* GeSSe, sheet: HSE06 calculated bandgap energy 0.65 eV
* beta-LiGaO₂: HSE06 calculated bandgap energy 5.04 eV; vs measured: band gap = 5.6 eV (powder, optical band gap)
* AlBN₂ [P3m1]: LAK calculated bandgap energy 5.21 eV
* TaNbW₂Se₆S₂ [Pm]: r²SCAN+rVV10 calculated bandgap energy 0.00 eV
* Bi₄PO₄Cl [C2/m]: HSE06@PBE calculated bandgap energy 0.98 eV
* beta-GaS [P6₃/mmc], ultrathin sheet, 1 layer: PBE calculated bandgap energy 2.54 eV; vs measured: GaS (hexagonal layered, P63/mmc): optical gap = 3.02 eV (few layers, film, 2 layers, UV-visible absorption spectroscopy)
* SnSiC2 [R3m], (11-20) surface, 10.0 Å film: HSE06 calculated bandgap energy 1.12 eV
* SiSe₂ [I4̄2d], (110) slab, 8.0 Å film: PBE0@PBE calculated bandgap energy 3.55 eV; vs measured: bulk SiSe2 (phase not stated): band gap = 2.4 eV
* hexagonal WC [P6̄m2]: optB86b-vdW calculated bandgap energy 0.00 eV; vs measured: band gap = 0 eV (a metal, no gap)
* TaWO₄ [Cmmm], (010) slab, 3.6 Å film: LDA calculated bandgap energy 0.00 eV
* SnGeS2 [Cm]: HSE03 calculated bandgap energy 0.36 eV
* Ga₄AlP₅ [I4̄], (100) slab, 13.1 Å film: PBE calculated bandgap energy 1.23 eV
* zinc-blende InN, (110) slab, 8.8 Å film: PBE+D3(BJ) calculated bandgap energy 0.48 eV; vs measured: bulk InN (zincblende, F-43m): band gap = 0.61 eV (direct)
* Al4AsP2Sb [Pmm2]: PBEsol calculated bandgap energy 0.45 eV
* C49-TiSi₂: PW91 calculated bandgap energy 0.00 eV; vs measured: band gap = 0 eV (C49, metallic, no gap)
* NiAs-type PtSn [P6₃/mmc], (101̄0) slab, 3.6 Å film: PBEsol calculated bandgap energy 0.00 eV; vs measured: bulk PtSn (B8_1, P63/mmc): band gap = 0 eV (a metal, no gap)
* BaPI [Cc], (010) surface, 10.2 Å film: PBE (remark: doubtful: the cells may differ in a second way, such as a distortion that only some of them made, so their differences needn't come from the stated change) calculated bandgap energy 0.00 eV
* CaMgO₄ [P2₁/c]: LDA calculated bandgap energy 3.39 eV
* Sn₂SSe₃ [Pm], ultrathin sheet, 2 layers: HSE06@PBE calculated bandgap energy 1.30 eV
* Ca₂OsH₆ [Fm3̄m]: HSE06 calculated bandgap energy 4.06 eV
* monoclinic ZrO₂, (001) slab, 8.0 Å film: PBE calculated bandgap energy 3.94 eV; vs measured: bulk ZrO2 (P21/c): band gap = 5.5 eV
* FeTi2S4 [C2/m], (001) surface, 10.1 Å film: AM05 (remark: doubtful) calculated bandgap energy 0.00 eV
* Si₂N₂O, (110)-cut slab, about 14 Å thick, with As for the outermost N: LDA calculated bandgap energy 0.86 eV
* NiAl [R3̄m], (101̄0) slab, 3.9 Å film: r2SCAN calculated bandgap energy 0.00 eV; vs measured: bulk NiAl (CsCl structure, Pm-3m): band gap = 0 eV (metallic, no gap)